First-principles data

1. CaRu2O6 (space group P-31m), (11-20) facet, t_film = 5.2 Å: r2SCAN E_vac − E_VBM 4.78 eV
2. TiW2Mn (space group P4/nmm), Mo dopant on a Mn site (Mo(Mn)), doped with 25% molybdenum: AM05 average DOS within approximately ±0.4 eV of the Fermi level 0.657 states/eV per atom
3. CrMnAl2 (space group P4mm), (110) facet, t_film = 6.1 Å: optB86b-vdW (remark: doubtful: it includes the strain energy of another functional's geometry) E_surf 1.98 J m-2
4. molybdenum ditelluride (space group P63mc), freestanding sheet, 2 monolayers: r2SCAN electron affinity χ 3.91 eV; vs experiment: MoTe2 (P63/mmc): electron affinity 4.14 eV (film, 5.6 nm, UPS valence edge combined with the Tauc gap)
5. Pb4SSeTe2 (space group P2/m), neutral Se antisite on the S site (Se(S)), 32-atom supercell, elemental reference states: PBEsol ΔE_f -0.04 eV
6. Bi3SbSeTe5 (space group R3m), I dopant on a Se site (I(Se)), substituted fraction x = 1/4: optB86b-vdW (remark: doubtful: it includes the strain energy of another functional's geometry) ΔE_sub 0.08 eV
7. W3CrCN3 (space group P3m1), neutral H interstitial (H(i)), supercell of 32 atoms: vdW-DF-cx average DOS within approximately ±0.4 eV of the Fermi level 0.540 states/eV per atom
8. SrRh6Ge3Si (space group P-6m2), neutral Ge antisite on the Rh site (Ge(Rh)) (12-fold site), 33-atom supercell, elemental reference states: r2SCAN ΔE_f 1.52 eV
9. Mg8La, (110)-cut slab, ~14 Å slab cut parallel to {100} of the cubic parent structure, with Ca occupying the outermost Mg sites: r2SCAN work function 3.16 eV
10. Pt5NiCu6 (space group Immm): PBEsol softest optical mode frequency at q = 0 (negative if unstable) 77.62 1/cm
11. CrWN2 (space group R3m), (11-20) facet, t_film = 8.5 Å: PBEsol (remark: not the ground state; doubtful) average DOS within approximately ±0.2 eV of the Fermi level 0.568 states/eV per atom, spin polarization around the Fermi energy -2.66 %, maximum local spin moment 1.875 μ_B
12. Sc6FeCoAg4 (space group Amm2): LDA average DOS within approximately ±0.4 eV of the Fermi level 0.811 states/eV per atom
13. VIr3 (space group Pm-3m), As substituting for Ir, 4.17% As: PBEsol+DMFT maximum long-time d-shell magnetic moment in the paramagnetic phase 0.329 μ_B, maximum short-time (τ = 0) d-shell moment 1.850 μ_B
14. Zr2GaC (space group R-3m): WC average DOS within approximately ±0.4 eV of the Fermi level 0.395 states/eV per atom
15. IrCo2NiGa4 (space group R-3m), (11-20) facet, t_film = 4.1 Å: HISS theoretical E_gap 0.00 eV
16. alpha-vanadium(V) oxide (space group Pmmn): HISS (remark: doubtful: it relaxed to a cell whose proportions differ from the given one's by over 8%) theoretical largest E_g near the Fermi energy 4.543 eV, theoretical energy of the lowest unoccupied state relative to the highest occupied state 4.543 eV; vs experiment: optical gap 2.31 eV (powder, diffuse reflectance)